Computed values

Ge2C (I-4m2) by DFT (PBE) => density 5.578 g/cm3, average distance from each atom to its closest neighbor 2.122 Å, unit-cell edge length a 3.519 Å, c 15.13 Å, ⟨d_NN⟩ (C site, 4-fold coordination) 2.074 Å
cubic CsPbBr3 (Pm-3m) by DFT (PBEsol) => density 4.744 g/cm3, average distance from each atom to its closest neighbor 3.182 Å, unit-cell edge length a 5.877 Å, ⟨d_NN⟩ (Br site, 2-fold coordination) 2.938 Å; vs measured: a = 5.874 Å (cubic perovskite); CsPbBr3 (orthorhombic, Pnma): density 4.87 g/cm³ (300 K)
MoPI (P-6m2) by rev-vdW-DF2 => density 5.776 g/cm3, average distance from each atom to its closest neighbor 2.583 Å, unit-cell edge length a 3.689 Å, c 12.39 Å, ⟨d_NN⟩ (P site, 3-fold coordination) 2.390 Å
B2 AlPt (Pm-3m) by DFT (PBEsol) => density 12.81 g/cm3, average distance from each atom to its closest neighbor 2.654 Å, unit-cell edge length a 3.065 Å, ⟨d_NN⟩ (Al site, 8-fold coordination) 2.654 Å; vs measured: AlPt (P213): density 12.8 g/cm³ (X-ray)
ordered GeS0.5Se0.5 (Pmn21) by rev-vdW-DF2 => density 4.773 g/cm3, average distance from each atom to its closest neighbor 2.514 Å, unit-cell edge length a 3.789 Å, cell parameter along the b axis 10.81 Å, c 4.352 Å, ⟨d_NN⟩ (Ge site, 3-fold coordination) 2.532 Å
K2AgFeF6 (Fm-3m) by DFT (PBEsol) => density 3.763 g/cm3, average distance from each atom to its closest neighbor 2.204 Å, unit-cell edge length a 8.565 Å, ⟨d_NN⟩ (Fe site, 6-fold coordination) 1.948 Å
rutile SnO2 by DFT (PBE) => density 6.611 g/cm3, average distance from each atom to its closest neighbor 2.092 Å, unit-cell edge length a 4.832 Å, c 3.243 Å, ⟨d_NN⟩ (Sn site, 6-fold coordination) 2.093 Å; vs measured: density 6.99 g/cm³ (cassiterite, gem-quality mineral), a = 4.737, c = 3.186 Å (rutile, 298 K)
B2 CoAl (Pm-3m), -1% (001) biaxial strain by DFT (PBE) => density 6.222 g/cm3, average distance from each atom to its closest neighbor 2.461 Å, shortest Co–neighbor distance in the first coordination shell 2.461 Å, longest Co–neighbour distance in the first coordination sphere 2.461 Å, out-of-plane strain normal to (001) 0.954 %; vs measured: unstrained CoAl (Pm-3m): density 6.04 g/cm³ (given as specific gravity)
K4BeP2 (R-3m) by DFT (PBEsol) => density 1.720 g/cm3, average distance from each atom to its closest neighbor 2.720 Å, unit-cell edge length a 5.513 Å, c 25.01 Å, ⟨d_NN⟩ (Be site, 2-fold coordination) 1.990 Å; vs measured: a = 5.588, c = 25.132 Å (diffraction)
ordered Mg0.5Zn0.5SiO3 (C2/c) by DFT (PBEsol) => density 2.858 g/cm3, average distance from each atom to its closest neighbor 1.690 Å, unit-cell edge length a 10.91 Å, cell parameter along the b axis 10.89 Å, c 5.456 Å, β (conventional cell) 120.0 degrees
PbTi2HfO6 (P4/mmm) by DFT (PBEsol) => density 8.471 g/cm3, average distance from each atom to its closest neighbor 2.070 Å, unit-cell edge length a 3.733 Å, c 8.123 Å, ⟨d_NN⟩ (Pb site, 12-fold coordination) 3.009 Å
InBiF4 (Cmmm) by DFT (PBEsol) => density 5.215 g/cm3, average distance from each atom to its closest neighbor 2.326 Å, unit-cell edge length a 8.215 Å, cell parameter along the b axis 8.354 Å, c 3.710 Å, ⟨d_NN⟩ (In site, 6-fold coordination) 2.688 Å
AuPdCo2Ge4 (Pm) by DFT (PBE) => density 9.577 g/cm3, average distance from each atom to its closest neighbor 2.430 Å, unit-cell edge length a 5.619 Å, cell parameter along the b axis 3.566 Å, c 6.161 Å, β (conventional cell) 90.51 degrees
TlAuS2 (P63/mmc) by DFT (PBEsol) => density 9.406 g/cm3, average distance from each atom to its closest neighbor 2.655 Å, unit-cell edge length a 3.810 Å, c 13.07 Å, ⟨d_NN⟩ (Au site, 6-fold coordination) 2.557 Å
ZrSi7C8 (P3m1) by DFT (PBE) => density 3.558 g/cm3, average distance from each atom to its closest neighbor 1.916 Å, unit-cell edge length a 3.148 Å, c 20.88 Å, ⟨d_NN⟩ (Zr site, 4-fold coordination) 2.125 Å
VCrCSi (R3m) by DFT (PBEsol) => density 5.504 g/cm3, average distance from each atom to its closest neighbor 2.110 Å, unit-cell edge length a 2.826 Å, c 18.71 Å, ⟨d_NN⟩ (V site, 3-fold coordination) 1.995 Å
Ti4Al2CP (P-3m1) by DFT (PBEsol) => density 4.011 g/cm3, average distance from each atom to its closest neighbor 2.384 Å, unit-cell edge length a 3.138 Å, c 14.00 Å, ⟨d_NN⟩ (P site, 6-fold coordination) 2.340 Å
Ca3VCAs2 (P-6m2) by DFT (PBE) => density 3.509 g/cm3, average distance from each atom to its closest neighbor 2.594 Å, unit-cell edge length a 3.759 Å, c 12.88 Å, ⟨d_NN⟩ (V site, 3-fold coordination) 2.170 Å
Zr3SnS8 (Imm2) by PBE+D3(BJ) => density 4.122 g/cm3, average distance from each atom to its closest neighbor 2.549 Å, unit-cell edge length a 3.569 Å, cell parameter along the b axis 23.94 Å, c 6.117 Å, ⟨d_NN⟩ (Zr site, 6-fold coordination) 2.582 Å
Sc (Im-3m) by DFT (PBEsol) => density 3.128 g/cm3, average distance from each atom to its closest neighbor 3.141 Å, unit-cell edge length a 3.627 Å, shortest interatomic distance involving Sc 3.141 Å; vs measured: a = 3.752 Å (β, bcc, 1623 K); Sc (hcp, P63/mmc): density 3 g/cm³
SnC (P-6m2) by rev-vdW-DF2 => density 5.743 g/cm3, average distance from each atom to its closest neighbor 2.079 Å, unit-cell edge length a 3.601 Å, c 6.732 Å, ⟨d_NN⟩ (Sn site, 3-fold coordination) 2.079 Å
NiSi2 (Fm-3m), +2% (001) biaxial strain by DFT (PBEsol) => density 4.789 g/cm3, average distance from each atom to its closest neighbor 2.349 Å, shortest Si–neighbor distance in the first coordination shell 2.349 Å, longest Si–neighbour distance in the first coordination sphere 2.349 Å, out-of-plane strain normal to (001) -2.754 %; vs measured: unstrained NiSi2 (cubic, Fm-3m): density 4.83 g/cm³ (298 K)
FeSe2 (Pa-3) by DFT (PBEsol) => density 7.700 g/cm3, average distance from each atom to its closest neighbor 2.358 Å, unit-cell edge length a 5.692 Å, ⟨d_NN⟩ (Se site, 4-fold coordination) 2.389 Å; vs measured: density 7.34 g/cm³ (dzharkenite, pyrite type, from X-ray cell), a = 5.783 Å
Ca3AlNbO7 (I4mm) by DFT (PBEsol) => density 4.021 g/cm3, average distance from each atom to its closest neighbor 2.006 Å, unit-cell edge length a 3.836 Å, c 19.76 Å, average first-shell bond length around the Ca site 2.565 Å
ordered Sr0.5Ba0.5HfO3 (P4/mmm) by DFT (PBEsol) => density 7.967 g/cm3, average distance from each atom to its closest neighbor 2.229 Å, unit-cell edge length a 4.134 Å, c 8.267 Å, ⟨d_NN⟩ (Hf site, 6-fold coordination) 2.067 Å
NiZn (R-3m) by DFT-LDA => density 9.142 g/cm3, average distance from each atom to its closest neighbor 2.466 Å, unit-cell edge length a 2.571 Å, c 11.81 Å, ⟨d_NN⟩ (Ni site, 12-fold coordination) 2.518 Å
Tl2ClBr (Imma) by DFT (PBEsol) => density 6.534 g/cm3, average distance from each atom to its closest neighbor 3.191 Å, unit-cell edge length a 9.103 Å, cell parameter along the b axis 12.87 Å, c 9.098 Å
spinel Zr3N4 by DFT (PBEsol) => density 5.840 g/cm3, average distance from each atom to its closest neighbor 2.123 Å, unit-cell edge length a 9.085 Å, average first-shell bond length around the Zr site 2.174 Å; vs measured: Zr3N4 (phase not stated): density 5.9 g/cm³
YF3 (P-3m1) by DFT (PBEsol) (remark: doubtful) => density 4.211 g/cm3, average distance from each atom to its closest neighbor 2.236 Å, unit-cell edge length a 3.919 Å, c 4.326 Å, ⟨d_NN⟩ (Y site, 8-fold coordination) 2.273 Å; vs measured: YF3 (Pnma): density 5.069 g/cm³
SiC (P63/mmc) by DFT (PBEsol) => density 3.983 g/cm3, average distance from each atom to its closest neighbor 2.029 Å, unit-cell edge length a 2.854 Å, c 4.738 Å, shortest interatomic distance involving Si 2.029 Å; vs measured: SiC (phase not stated): density 3.2 g/cm³ (fibre)
TaS2 (C2/m) by PBE+D3(BJ) => density 7.324 g/cm3, average distance from each atom to its closest neighbor 2.465 Å, unit-cell edge length a 5.764 Å, cell parameter along the b axis 3.330 Å, c 5.790 Å, β (conventional cell) 90.06 degrees; vs measured: TaS2 (phase not stated): density 6.86 g/cm³
PbCaHf2O6 (P4/mmm) by DFT (PBEsol) => density 8.533 g/cm3, average distance from each atom to its closest neighbor 2.208 Å, unit-cell edge length a 5.777 Å, c 4.084 Å, ⟨d_NN⟩ (Pb site, 12-fold coordination) 2.908 Å